DFT results

GaAlCdS4 (space group I-4), -2% biaxial strain parallel to (110)
functional: MACE-MPA-0 (machine-learned potential)
volume: 22.7 Å³ per atom

AlScN2 (space group P-6m2)
functional: r2SCAN
volume: 11.7 Å³ per atom

NbTaC2 (space group P-6m2)
functional: PBE
volume: 11.6 Å³ per atom

SnCO4 (space group P4/nbm)
functional: LDA
volume: 8.3 Å³ per atom

SnNiCuAg (space group Pmm2), under uniaxial strain of +3% in the [001] direction
functional: PBE
volume: 15.8 Å³ per atom

Cu3Co (space group Cmmm)
functional: PBEsol
volume: 11.2 Å³ per atom

α-silicon nitride (space group P31c)
functional: PET-MAD-S 1.6 (machine-learned potential)
volume: 10.4 Å³ per atom
experimental value: volume 10.49 Å³/atom (diffraction)

SnHfSrPbO6 (space group P4/mmm)
functional: PBE
volume: 14.2 Å³ per atom

defect chalcopyrite Al2HgSe4 (space group I-4), +1.5% biaxial strain parallel to (110)
functional: PBEsol
volume: 25.9 Å³ per atom
experimental value: unstrained Al2HgSe4 (I-4): volume 24.99 Å³/atom (diffraction)

trigonal Cr2NaK3O8
functional: PBE
volume: 16.7 Å³ per atom
experimental value: volume 15.96 Å³/atom (diffraction)

potassium iodide (space group Pm-3m)
functional: PBE
volume: 41.0 Å³ per atom
experimental value: KI (Fm-3m): volume 43.78 Å³/atom (diffraction)

Pd4GeSi3 (space group P21/m)
functional: PBE
volume: 15.6 Å³ per atom

AlRuLa2O6 (space group Fm-3m)
functional: MACE-MPA-0 (machine-learned potential)
volume: 11.9 Å³ per atom

AlBN2 (space group P3m1)
functional: PBE
volume: 8.4 Å³ per atom

Hf2Ba2P3Br3 (space group P-6m2)
functional: PET-OMat-S (machine-learned potential)
volume: 28.4 Å³ per atom

TaWRu2 (space group Pmmm)
functional: PBEsol
volume: 15.0 Å³ per atom

B2 AuLu, +3% biaxial strain parallel to (001)
functional: PBEsol
volume: 21.6 Å³ per atom
experimental value: unstrained AuLu (Pm-3m): volume 21.35 Å³/atom (diffraction)

antifluorite rubidium selenide, at 2 GPa
functional: PBEsol
volume: 37.9 Å³ per atom
experimental value: Rb2Se (Fm-3m) at ambient pressure: volume 42.97 Å³/atom (diffraction)

1T-platinum disulfide
functional: rVV10
volume: 19.1 Å³ per atom
experimental value: volume 18.26 Å³/atom (diffraction)

CdLiH2 (space group P4/mmm)
functional: LDA
volume: 11.0 Å³ per atom

GeHf2O6 (space group C2)
functional: PBE
volume: 21.6 Å³ per atom

Sc3TaO7 (space group C2221)
functional: MACE-MPA-0 (machine-learned potential)
volume: 12.0 Å³ per atom

PtCo3Fe4 (space group Cmmm)
functional: PBE
volume: 12.2 Å³ per atom

Li2AuF3 (space group I4/mmm)
functional: PBE
volume: 13.8 Å³ per atom

SnPb4Te5 (space group C2/m), -0.5% biaxial strain parallel to (100)
functional: GFN1-xTB (tight binding)
volume: 28.9 Å³ per atom

Mn2PdCo (space group Pmmm)
functional: LDA
remark: not the ground state
volume: 11.6 Å³ per atom

Ge3S4Se2 (space group P-3m1)
functional: optB88-vdW
volume: 21.5 Å³ per atom

GeSi2C3 (space group P63mc)
functional: r2SCAN
volume: 10.8 Å³ per atom

NbSiC2 (space group P3m1)
functional: PET-OMat-S (machine-learned potential)
volume: 12.5 Å³ per atom

ZnSnO3 (space group C2/m), at 6 GPa
functional: PET-MAD-S 1.6 (machine-learned potential)
volume: 11.7 Å³ per atom

Al3GaO6 (space group R32)
functional: PBEsol
volume: 8.9 Å³ per atom

Ni3CoTi4Si4 (space group Pm), -2% biaxial strain parallel to (001)
functional: LDA
volume: 12.1 Å³ per atom